Simulation summary

Within PBE+D3(BJ), orthorhombic ordered W0.5Mo0.5SeTe (space group Imm2, no. 44) is found to have an average volume per atom of 22.1 Å³/atom. Within GFN1-xTB (tight binding), Cu2ClI (space group P3m1) is found to have an average volume per atom of 25.3 Å³/atom. Mn6RuPtC2 (space group P4/mmm) was studied in MACE-MPA-0 (machine-learned potential), where its average volume per atom equals 11.4 Å³/atom. cubic perovskite cesium metaniobate was studied in MACE-MPA-0 (machine-learned potential), where its average volume per atom equals 14.6 Å³/atom. In experiments on CsNbO3 (P21/c), the volume is 18.67 Å³/atom (diffraction). Within GFN1-xTB (tight binding), gallium monoarsenide (-2% biaxial strain in the (001) plane) is found to have an average volume per atom of 23.6 Å³/atom. In the lab, unstrained GaAs (F-43m) shows a volume of 22.59 Å³/atom (diffraction). Within PBEsol, rhombohedral In2Co3Te2 (space group R-3m, no. 166) (no spin) is found to have an average volume per atom of 18.1 Å³/atom. Within r2SCAN, orthorhombic ZrPb2GeO6 (space group Amm2, no. 38) is found to have an average volume per atom of 13.8 Å³/atom. Within SevenNet-l3i5 (machine-learned potential), CuInF4 (space group R-3m) is found to have an average volume per atom of 12.9 Å³/atom.